Computed values

r2SCAN run on Sc4Ru3Pd (P4/mmm) finished: shortest Sc–Ru bond length = 2.76 Å, shortest Sc–Pd bond length = 2.81 Å
r2SCAN+rVV10 run on C7H10B2O5 (P-1) finished: stiffness coefficient c44 = 11.2 GPa, stiffness coefficient c55 = 12.8 GPa, stiffness coefficient c66 = 8.4 GPa, stiffness coefficient c14 = 3.5 GPa, stiffness coefficient c15 = 12.5 GPa, stiffness coefficient c16 = 4.0 GPa
r2SCAN run on Ta4C2SbP (P-6m2) finished: cell volume per atom = 14.6 Å³ per atom
HSE06 run on Ti4Sr4O11 (Amm2) finished: calculated band gap in one spin channel = 3.98 eV
r2SCAN run on CrB (Pnma) finished: normalized volume derivative of the magnetic moment, (V/M)(dM/dV) = 7.27, B = 204 GPa [measured: CrB (Cmcm): bulk modulus = 269 GPa (powder, X-ray diffraction under hydrostatic compression)]
r2SCAN run on Au3Ba4 (R-3m) finished: density of states at the Fermi level = 0.74 per eV per atom
r2SCAN run on Sr7W4O19 (C2/m) finished: first-order pressure coefficient of the electronic gap = 12.3 meV/GPa, calculated band gap volume deformation potential = -1.40 eV, calculated logarithmic volume derivative of the minimum direct bandgap = -0.90 eV, B = 113 GPa
r2SCAN run on ordered CaAg2Ga1.5Al0.5 (P-4m2) finished: reflectance (λ = 450 nm) = 64 %, reflectance (λ = 550 nm) = 76 %, reflectance (λ = 633 nm) = 77 %, reflectance (λ = 650 nm) = 77 %
r2SCAN+rVV10 run on HgRbCl2F (P21/m) finished: electron band mass = 0.57 m₀
r2SCAN run on In6ScLa (P4/mmm) finished: 5d-projected local density of states at the Fermi level per eV per lanthanum atom = 0.56, 4f-projected local density of states at the Fermi level per eV per lanthanum atom = 0.17, 3d-projected local density of states at the Fermi level per eV per scandium atom = 0.87, 5s-projected local density of states at the Fermi level per eV per indium atom = 0.11, 5p-projected local density of states at the Fermi level per eV per indium atom = 0.29
r2SCAN+rVV10 run on ScCe3Rb4Se8 (R-3m) finished: net magnetic moment μ = 0.19 μB/atom
r2SCAN run on Al4Fe8U (I4/mmm) finished: reflectance (λ = 450 nm) = 55 %, reflectance (λ = 550 nm) = 60 %, reflectance (λ = 633 nm) = 63 %, reflectance (λ = 650 nm) = 64 %
r2SCAN run on Pd5CaSi3 (Pnma) finished: occupation n_4d per Pd atom = 9.3, E_F-referenced center of mass of the occupied Pd 4d partial DOS = -3.92 eV, occupation n_3p per Si atom = 2.9, E_F-referenced center of mass of the occupied Si 3p partial DOS = -3.94 eV
r2SCAN+U run on FeCu2Ba2F12 (P-1) finished: heat of formation = -2.87 eV per atom
r2SCAN run on Sr2InAlS5 (Cmc21) finished: stiffness coefficient c11 = 120 GPa, stiffness coefficient c12 = 39.5 GPa, stiffness coefficient c13 = 27.4 GPa, stiffness coefficient c22 = 53.3 GPa, stiffness coefficient c23 = 48.7 GPa, stiffness coefficient c33 = 64.7 GPa
r2SCAN run on CoMnTiSi (F-43m) finished: shortest Mn–Si bond length = 2.46 Å, shortest Ti–Co bond length = 2.46 Å